First-principles data

xenotime-type LuPO₄ by r2SCAN+rVV10 -> formation energy per atom -3.32 eV atom⁻¹; vs observed: formation enthalpy = -1956 kJ/mol (powder, 298.15 K, oxide-melt solution calorimetry)
AuK₂Cl₄ in P4/mmm by r2SCAN -> ρ 3.344 g cm⁻³, average nearest-neighbour interatomic distance 2.667 Å, a-axis length 7.147 Å, lattice parameter c 4.053 Å, mean shortest distance from Cl to any other atom 2.437 Å
Mg4IrAgGe2 in P-6m2 by PBEsol -> calculated band gap 0.00 eV
Cs3Ag3Sb2 in R-3m by LDA -> calculated smallest direct gap 1.349 eV
Ba3Y4O9 in R-3 by MACE-MPA-0+D3(BJ) (machine-learned potential) (remark: without LO-TO splitting) -> highest Γ-point phonon frequency 670 cm-1
CaYIr2Ga in Imm2 by PET-MAD-S 1.6 (machine-learned potential) -> V/N 20.2 Å3/atom
BiSrBS₄ in C2/m, +2.4% biaxial strain in the (100) plane by r2SCAN -> strain energy 5.595 meV atom⁻¹, average in-plane normal stress (+ tensile, − compressive) 1.463 GPa
TaSe₂H in R3m, on the lattice of TaS2H by HSE06+D3 -> calculated smallest direct gap 2.820 eV
ZnBe₂MgS₄ in P4̄2m, -1% biaxial strain in the (001) plane by SOGGA -> lowest zone-centre optic mode frequency (negative when imaginary) 106.4 cm-1
Al₂Ga₂As₃Sb in C2 by HSE06 -> calculated band gap 1.52 eV
MgAs₄O₈ in P1̄ by HSE06 (remark: doubtful: it relaxed to a cell whose proportions differ from the given one's by over 8%; without LO-TO splitting) -> highest Γ-point phonon frequency 772 cm-1
Ga₂TeSe in R3m, -1.5% biaxial strain in the (0001) plane by optB88-vdW -> V/N 28.2 Å3/atom
VWIrNi in Pmmm by HSE06 -> lowest zone-centre optic mode frequency (negative when imaginary) 139.5 cm-1
LaPt2Au in P4/mmm by HSE06 -> formation energy per atom -0.84 eV atom⁻¹
YMnSi in P4/nmm by revTPSS (remark: doubtful: it includes the strain energy of another functional's geometry) -> formation energy per atom -0.65 eV atom⁻¹
AgCs₂Cl in R3m by revTPSS (remark: doubtful: it includes the strain energy of another functional's geometry) -> formation energy per atom -0.81 eV atom⁻¹
AlGa₃PAs₃ in R3m, at 6 GPa by PBEsol -> lowest zone-centre optic mode frequency (negative when imaginary) 46.54 cm-1
Bi₂Au₂CaBa in P3̄m1 by LDA -> lowest zone-centre optic mode frequency (negative when imaginary) 22.14 cm-1
RhAg₂CsF₆ in R3̄, +0.8% uniaxial strain along [11-20] by HSE12s+SOC -> calculated band gap 4.48 eV
Zn4SSeTe2 in I-42m by PBEsol -> formation energy per atom -0.53 eV atom⁻¹
Cu₆PtIr in P4/mmm by r2SCAN -> ρ 12.90 g cm⁻³, average nearest-neighbour interatomic distance 2.588 Å, a-axis length 3.673 Å, lattice parameter c 7.333 Å, mean distance between the platinum site and the 12 closest atoms 2.602 Å
Al₂Sc₃N₅ in R3̄m, +3% biaxial strain in the (0001) plane, other dimensions held by CHGNet 0.3.0+D3(BJ) (machine-learned potential) (remark: without LO-TO splitting) -> highest Γ-point phonon frequency 649 cm-1
ScHfSb in P4/nmm by PET-OMat-S (machine-learned potential) -> V/N 23.1 Å3/atom
Cs2HgBr3Cl in Cm by MACE-MPA-0 (machine-learned potential) -> lowest zone-centre optic mode frequency (negative when imaginary) -30.76 cm-1